First-principles data

Within DFT-PBEsol, MgTiF6 (space group Fm-3m) is found to have a static permittivity of 6.1.
Within DFT-PBEsol, monoclinic Ag3NbS2SeTe (space group Cm) ((001) in-plane biaxial strain of +2%, no out-of-plane cell relaxation) is found to have a static permittivity of 6.4.
Within DFT-PBEsol, rhombohedral H6IrLa (space group R-3m) (-1.2% isotropic strain within the (11-20) plane) is found to have a static permittivity of 26.2.
Within DFT-r2SCAN, monoclinic In2NbO8Ta (space group P2) is found to have a static permittivity of 18.3.
monoclinic Br2Ca4PSb (space group P2/m) was studied in DFT-r2SCAN (remark: doubtful), where its static permittivity equals 16.3.
Within SG4, trigonal NiO6SeSr (space group P312) (under an applied pressure of 6 GPa) (remark: doubtful) is found to have a static permittivity of 10.6.
When unstrained ZnTiO3 (R-3) is measured, the static permittivity is 19 (ceramic, at 10 GHz). Within SG4, ilmenite-type ZnTiO3 (space group R-3) (+2.4% biaxial strain in the (0001) plane) is found to have a static permittivity of 30.2.
As measured, unstrained BP (zincblende, F-43m) has a static permittivity of 11 (300 K). Within DFT-r2SCAN, zinc-blende BP (space group F-43m) (-2% uniaxial strain along [110]) is found to have a static permittivity of 8.9.
Within DFT-r2SCAN, TlO3Br (space group R3m) is found to have a static permittivity of 16.8.
Within r²SCAN+D4, orthorhombic CsCuSe (space group Cmcm) is found to have a static permittivity of 6.8.
Within DFT-PBEsol, SrMgZn2F8 (space group Cmmm) (+2.4% biaxial strain in the (001) plane, other dimensions held) is found to have a static permittivity of 10.8.
Within DFT-PBEsol, rhombohedral CsO2Tl (space group R-3m) (-1.5% isotropic strain within the (0001) plane) is found to have a static permittivity of 16.1.
Within DFT-r2SCAN, wolframite InTaO4 (space group P2/c) (+1% uniaxial strain along [010], other dimensions held) is found to have a static permittivity of 17.3.
In experiments on unstrained CuAlO2 (R-3m), the static permittivity is 5.5 (single crystal, along c, polarized infrared reflectance). 2H delafossite copper aluminum dioxide (-1.2% isotropic strain within the (11-20) plane) was studied in r²SCAN+D3(BJ)-ATM, where its static permittivity equals 8.9.
Within r²SCAN+D3(BJ)-ATM, monoclinic BrClH2O2Rb4 (space group Pm) is found to have a static permittivity of 5.8.
rhombohedral Mg3S3Se2Zn2 (space group R3m) (under an applied pressure of 3 GPa) was studied in DFT-r2SCAN, where its static permittivity equals 7.1.